With PBEsol, we obtain for Co (Fd-3m) a magnetic moment per atom of 1.7 μB/atom. Experimentally, Co (close-packed) has a saturation moment per atom of 1.7 μB.
With PBE, we obtain for GeTiO4 (P-421m) (+1.6% biaxial strain in the (001) plane, other dimensions held) a mean nearest-neighbor separation of 1.930 Å, a shortest O–X distance (X in the first shell) of 1.916 Å and a maximum first-shell O–neighbour separation r_max of 2.025 Å.
Calculations on MoW2Ge2Si4 (Cm) with MACE-MPA-0 (machine-learned potential) yield a mean atomic volume of 14 Å³ per atom.
With PBEsol, we obtain for CdZn2O3 (P3m1) an enthalpy of formation of -1.3 eV atom⁻¹.
Calculations on Zr3SiC4 (P-43m) with PBE yield a mean atomic volume of 15 Å³ per atom.
Calculations on B1 CdS with LDA (remark: doubtful: it includes the strain energy of another functional's geometry) yield an enthalpy of formation of -0.6 eV atom⁻¹. In experiments on CdS (greenockite, P63mc), the formation enthalpy is -161.9 kJ/mol (298.15 K).
With PBE, we obtain for Cu5NiHo (Pnma) (remark: 4f levels left out) a computed band gap on the k-point mesh, which may exceed the true gap (0 if below 0.1 eV) of 0.00 eV.
Calculations on a freestanding sheet of InSbS3 (on the lattice of BiSbS3) with rSCAN (remark: doubtful) yield an EA of 5.5 eV.
With PBEsol, we obtain for NiSi (P63/mmc) an enthalpy of formation of 0.0 eV atom⁻¹. Experimentally, NiSi (Pnma) has a formation enthalpy of -85.9 kJ/mol.
Calculations on BeBr2 (Ibam) (-1.5% uniaxial strain along [001]) with PBE+D3(BJ) yield a mean atomic volume of 26 Å³ per atom. In the lab, unstrained BeBr2 (Ibam) shows a volume of 26.77 Å³/atom (diffraction).
With BLYP, we obtain for KLaTi2O6 (Fm-3m) a mean atomic volume of 13 Å³ per atom.
Calculations on PbAu2P2 (Cmcm) with PET-OMAD-S (machine-learned potential) yield an enthalpy of formation of -0.1 eV atom⁻¹.
With PBEsol, we obtain for GeSiO4 (P21) (+1.5% uniaxial strain along [100]) an effective mass of electrons of 0.57 m_0.
With PBE, we obtain for CaCl2 (Fm-3m) (on the lattice of SrCl2) a lowest optical phonon frequency at Γ (imaginary shown as negative) of 75.44 cm⁻¹, an average electronic part of the relative permittivity of 2.921, a n_avg (long-wavelength limit, mean over directions) of 1.709 and an optical anisotropy Δn (ne − no) of 0.000. Measurements on unstrained CaCl2 (hydrophilite, Pnnm) find a refractive index of 1.605 (at 589 nm).
Calculations on K3S2O (P3) (+0.8% biaxial strain in the (0001) plane) with PBE yield a (0001) out-of-plane strain of -0.577 %.
Calculations on RuCoNi2Al5 (Pmm2) (at 4 GPa) with PBE (remark: doubtful) yield a magnetic moment per atom of 0.2 μB/atom.